Simulation summary

La₃NiAl₃Ge₂ (space group No. 189) by BLYP -> theoretical electronic band gap 0.0 eV
Mn₄Pt₄Ni (space group No. 139) by PBEsol (remark: not the ground state) -> total magnetic moment per atom 1.6 μ_B/atom
Sb₂STe₂ (space group No. 10) by r2SCAN+rVV10 -> theoretical electronic band gap 0.2 eV
FeTi2Ga2 (space group P4/mbm) by r2SCAN (remark: doubtful) -> N(E) within ~0.2 eV of E_F 0.587 states/eV per atom, spin polarisation in the vicinity of the Fermi level 9.91 %, largest atomic spin magnetic moment 2.686 Bohr magnetons
Y4Pd2ZnGa (space group R-3m) by PET-OMat-S (machine-learned potential) -> softest optical mode frequency at q = 0 (negative if unstable) 48.29 cm-1
Sc₅BSn₃ (space group No. 193) by PBEsol -> formation energy -0.7 eV/atom
Mn₃CuPtNi₇ (space group No. 47) by PET-OMat-S (machine-learned potential) -> volume per atom 12 Å3/atom
YV₂O₆ (space group No. 162) by LDA -> largest atomic spin magnetic moment 0.428 Bohr magnetons
cubic perovskite CaTiO₃ by LDA -> volume per atom 11 Å3/atom; vs observed: CaTiO3 (Pnma): volume = 11.17 Å³/atom (diffraction)
SnGe2SiO8 (space group Cmmm), +1.6% uniaxial strain along [010], other dimensions held by HSE06@PBE -> theoretical minimum direct band gap 3.625 eV
ordered In₀.₂₅Al₀.₇₅Sb₀.₂₅As₀.₇₅ (space group No. 156) by PET-OMat-S (machine-learned potential) -> modulus of rigidity (Hill average) 30.23 GPa, aggregate Young's modulus Y (VRH) 76.74 GPa, single-crystal elastic constant C11 97.68 GPa, single-crystal elastic constant C12 37.59 GPa, single-crystal elastic constant C13 28.68 GPa, single-crystal elastic constant C33 114.2 GPa
WS₂, two-dimensional crystal, ε_biax = -1% in plane by PBEsol -> theoretical electronic band gap 2.0 eV
RhGa₂Al₆ (space group No. 189) by HSE03+SOC -> N(E) within ~0.2 eV of E_F 0.223 states/eV per atom
C₄H₆AuF₆N₂P (space group No. 205), +2% strain along [110], no Poisson relaxation by r2SCAN+D3(BJ) (remark: doubtful: the cells may differ in a second way, such as a distortion that only some of them made, so their differences needn't come from the stated change) -> harmonic average of the effective mass of holes over crystal directions 8.143 m0, energy relative to the unstrained structure -0.308 meV per atom
PtCu₂Al (space group No. 123) by PBEsol -> single-crystal elastic constant C13 146.0 GPa, single-crystal elastic constant C33 237.3 GPa, single-crystal elastic constant C44 85.80 GPa, isotropic Poisson ratio (VRH) 0.342, v_L (polycrystal) 4.908 km s⁻¹, speed of sound (shear waves, polycrystal) 2.406 km s⁻¹
Hg₃Ag (space group No. 25) by WC (remark: doubtful: it relaxed to a cell whose proportions differ from the given one's by over 8%) -> volume per atom 19 Å3/atom
C₂H₅N₃O₃ (space group No. 9), at a pressure of 2 GPa by r2SCAN+D3(BJ) -> CBM effective mass 2.24 m0
CsTaAs₂O₈ (space group No. 12) by r2SCAN -> theoretical electronic band gap 3.6 eV
HfRu₅Al₄ (space group No. 123), at a pressure of 5 GPa by HSE06 -> N(E) within ~0.2 eV of E_F 0.420 states/eV per atom
SiCl₄ (space group No. 15) by HSE06+D3 (remark: doubtful: two programs disagree under rev-vdW-DF2) -> b 5.579 Å, cell parameter along the c axis 10.89 Å
Pb₂ZnO₂Cl₂ (space group No. 12) by rev-vdW-DF2 -> harmonic average of the effective mass of holes over crystal directions 1.063 m0
C₁₂H₄N₂O₂ (space group No. 2) by SG4 (remark: doubtful: the gap is so narrow that the bands may be inverted) -> harmonic average of the effective mass of holes over crystal directions 3.285 m0
ScPt₅As (space group No. 123) by r2SCAN -> formation energy -0.8 eV/atom
Nb₂Mo₂AgCu₃ (space group No. 99) by PBEsol -> volume per atom 15 Å3/atom
Ag₂N₂C₂SO (space group No. 6) by rev-vdW-DF2 -> speed of sound (shear waves, polycrystal) 1.051 km s⁻¹, Θ_D (elastic) 136.8 K
PuAl₂ (space group No. 191) by PBEsol (remark: not the ground state) -> total magnetic moment per atom 1.7 μ_B/atom
In2STe2 (space group P2/m) by rev-vdW-DF2 -> formation energy -0.3 eV/atom
1T-VSe2 (space group P-3m1), at 0.5 GPa by HISS -> theoretical electronic band gap 0.0 eV
Ba₂PdF₆ (space group No. 139) by MACE-MPA-0 (machine-learned potential) (remark: doubtful: it relaxed to a cell whose proportions differ from the given one's by over 8%) -> modulus of rigidity (Hill average) 14.32 GPa, aggregate Young's modulus Y (VRH) 39.08 GPa, single-crystal elastic constant C11 103.3 GPa, single-crystal elastic constant C12 26.01 GPa, single-crystal elastic constant C13 37.05 GPa, single-crystal elastic constant C33 49.07 GPa
ZrHf₄Co (space group No. 123), -2.4% strain applied along the [001] axis by r2SCAN -> volume per atom 20 Å3/atom
YMnNiP2 (space group I-4m2) by SCAN+rVV10 -> N(E) within ~0.2 eV of E_F 0.581 states/eV per atom
Ba2CdF6 (space group I4/mmm) by HSE06 -> volume per atom 17 Å3/atom